DFT results

Hf4Zn2In5 (P2/m) was studied in HSE06 hybrid DFT, where its heat of formation equals -0.2 eV per atom.
Within r2SCAN meta-GGA, Rb2ScRuO6 (No. 225) is found to have a bulk modulus K of 140 GPa.
Within DFT (PBEsol), Pb2ZnSnTe4 (No. 123) is found to have a heat of formation of -0.2 eV per atom.
Within HSE06 hybrid DFT, MgZn4S3Se2 (Imm2) is found to have a cell volume per atom of 22 Å3/atom.
Within r2SCAN meta-GGA, ordered Mg0.5Hg0.5Se (No. 15) (remark: doubtful: it relaxed to a cell whose proportions differ from the given one's by over 8%) is found to have a heat of formation of -0.8 eV per atom.
Within DFT (PBEsol), ordered NaAlSe0.5S1.5 (No. 5) is found to have a mass density of 2.478 g/cm^3, a mean NN distance of 2.399 angstrom, a lattice parameter along the a axis of 10.94 angstrom, a lattice parameter b of 6.348 angstrom, a cell parameter along the c axis of 6.433 angstrom and a β angle of the conventional unit cell of 124.4 degrees.
Zr3Bi2P (No. 63) was studied in r2SCAN meta-GGA, where its Debye temperature from elastic constants equals 316.5 K.
Within v2-sregTM, TiTaNbMo6 (P312) (+1.5% biaxial strain in the (0001) plane) is found to have a density of electronic states g(E) within roughly 0.2 eV on either side of the Fermi level of 0.755 states/eV per atom.
Fe2MnB2 (No. 127) was studied in DFT (PBEsol) (remark: without LO-TO splitting), where its maximum zone-center phonon frequency (no LO-TO splitting) equals 697 cm-1.
Within DFT (PBEsol), ZrO2 (Pbcn) is found to have a cell volume per atom of 12 Å3/atom. Experimentally, ZrO2 (P21/c) has a volume of 11.72 Å³/atom (diffraction).
ordered ZnS0.25Se0.25Te0.5 (No. 12) was studied in SevenNet-0 (machine-learned potential) (remark: without LO-TO splitting), where its maximum zone-center phonon frequency (no LO-TO splitting) equals 167 cm-1.
ordered In2BiSe0.5S0.5 (No. 119) was studied in HSE06 hybrid DFT, where its theoretical bandgap energy equals 0.0 eV.
Ga2Al2NP3 (No. 156) was studied in PET-OMat-S (machine-learned potential), where its heat of formation equals -0.4 eV per atom.
Pb3SeTe2 (No. 139) was studied in DFT (PBEsol), where its theoretical minimum vertical band gap equals 0.316 eV.
Within HSE06 hybrid DFT, Na2TiFCl4 (No. 123) is found to have a mass density of 2.240 g/cm^3, a mean NN distance of 2.475 angstrom, a lattice parameter along the a axis of 6.975 angstrom, a cell parameter along the c axis of 3.880 angstrom and an average distance from the Na site to its 16 nearest neighbors of 3.488 angstrom.
Within HSE06 hybrid DFT, Fe3Rh2 (No. 123) is found to have a density of electronic states g(E) within roughly 0.2 eV on either side of the Fermi level of 0.282 states/eV per atom, a spin polarization around the Fermi energy of -31.37 % and a largest atomic spin magnetic moment of 3.725 Bohr magnetons.